Simulation summary

Q: What does HSE03 give for α-FeLiPO₄ (remark: not the ground state)?
A: The magnetic moment per atom is 0.57 μB/atom.
As measured, FeLiPO4 (Pnma) has a saturation moment per atom of 0.6286 μB (orthorhombic olivine, single crystal, in a saturating field, 5 K, pulsed-field magnetization).

Q: What does PBEsol give for NiCoIr₁₀Mg₄B₄ in #83 (-2.4% biaxial strain in the (001) plane)?
A: The magnetic moment per atom is 0.10 μB/atom.

Q: What does r²SCAN give for NbRuPb₂O₆ in #87?
A: The magnetic moment per atom is 0.10 μB/atom.

Q: What does LDA give for L12 Pt3Fe in Pm-3m (remark: not the ground state)?
A: The magnetic moment per atom is 1.02 μB/atom.
Measurements on Pt3Fe (disordered fcc, Fm-3m) find a saturation moment per atom of 1 μB (disordered by cold working, low temperature).

Task: estimate the LDA result for NiSb₂F₁₂ in #2.
Answer: magnetic moment per atom 0.13 μB/atom

Q: What does WC give for RuNi in P4/mmm (on the lattice of RuIr)?
A: The magnetic moment per atom is 0.00 μB/atom.

Task: estimate the revPBE result for V₂WNbO₈ in #10 (+2% uniaxial strain along [100], other dimensions held).
Answer: magnetic moment per atom 0.35 μB/atom

Q: What does RPBE give for Mo3FeN4 in P2/m (+1.5% uniaxial strain along [010])?
A: The magnetic moment per atom is 0.36 μB/atom.

Task: estimate the PBEsol result for Fe₂BaP₂Br₂ in #12.
Answer: magnetic moment per atom 0.38 μB/atom

Task: estimate the PBE result for a 2D sheet of V₂S₃Se (on the lattice of Sn2S3Se).
Answer: magnetic moment per atom 0.33 μB/atom

Q: What does LDA give for H2NiO2 in P-3m1 (started as P-3m1)?
A: The magnetic moment per atom is 0.40 μB/atom.

Task: estimate the BLYP result for CoRu in #221.
Answer: magnetic moment per atom 0.82 μB/atom

Task: estimate the LDA result for rhombohedral CrBr₃ (-1.5% biaxial strain in the (0001) plane).
Answer: magnetic moment per atom 0.75 μB/atom
When unstrained CrBr3 (BiI3 type, R-3) is measured, the saturation moment per atom is 0.75 μB (saturation magnetization, easy axis c).

Task: estimate the PBE result for VWO₄ in #119.
Answer: magnetic moment per atom 0.42 μB/atom

Task: estimate the SCAN result for CdV2Se4 in Fd-3m (on the lattice of CdCr2Se4).
Answer: magnetic moment per atom 0.57 μB/atom

Q: What does PBE+D3(BJ) give for Sn₃VS₆Se₂ in #10 (+0.8% biaxial strain in the (001) plane)?
A: The magnetic moment per atom is 0.06 μB/atom.

Q: What does PBE give for VMg₄N₄ in #215 (-2.4% biaxial strain in the (001) plane)?
A: The magnetic moment per atom is 0.11 μB/atom.

Task: estimate the PBEsol result for Mn3SnC in Pm-3m (-2.4% biaxial strain in the (111) plane).
Answer: magnetic moment per atom 0.58 μB/atom
In experiments on unstrained Mn3SnC (perovskite, Pm-3m), the saturation moment per atom is 0.42 μB (ferromagnetic, per Mn atom).

Task: estimate the LDA result for MnPd₆O₈ in #225.
Answer: magnetic moment per atom 0.19 μB/atom

Q: What does r²SCAN give for MnNaCsO₃ in #63?
A: The magnetic moment per atom is 0.00 μB/atom.

Q: What does PBE+rVV10L give for VW₃S₇Se in #156?
A: The magnetic moment per atom is 0.06 μB/atom.

Task: estimate the LDA result for Sn₂Al₂FeMn in #115 (-1.2% biaxial strain in the (001) plane).
Answer: magnetic moment per atom 0.38 μB/atom

Task: estimate the PBEsol result for Fe₄ScLuO₈ in #12 (remark: not the ground state).
Answer: magnetic moment per atom 1.29 μB/atom

Q: What does LDA give for FeSi in #194?
A: The magnetic moment per atom is 0.61 μB/atom.
When FeSi (phase not stated) is measured, the saturation moment per atom is 0.1 μB (5 K, disordered alloy, per Fe atom, magnetisation measurements).

Task: estimate the PBE result for CoLiF₄ in #14 (+2% uniaxial strain along [100], other dimensions held) (remark: not the ground state).
Answer: magnetic moment per atom 0.67 μB/atom

Q: What does LDA give for MnLiAgS₂ in #119 (remark: not the ground state)?
A: The magnetic moment per atom is 0.82 μB/atom.

Q: What does PBEsol give for CuMnP in P4/nmm?
A: The magnetic moment per atom is 0.00 μB/atom.

Q: What does PBEsol give for MnOTe in #44 (-1% biaxial strain in the (001) plane)?
A: The magnetic moment per atom is 0.00 μB/atom.

Q: What does r²SCAN give for Fe4GeSi3 in R3 (+3% biaxial strain in the (0001) plane)?
A: The magnetic moment per atom is 0.63 μB/atom.

Task: estimate the PBE result for Nb2V2Ni2C in I-4m2.
Answer: magnetic moment per atom 0.00 μB/atom

Q: What does BLYP give for VPbO₂S in #123 (at 3 GPa)?
A: The magnetic moment per atom is 0.20 μB/atom.

Q: What does PBEsol give for TaTiO₄ in #115?
A: The magnetic moment per atom is 0.15 μB/atom.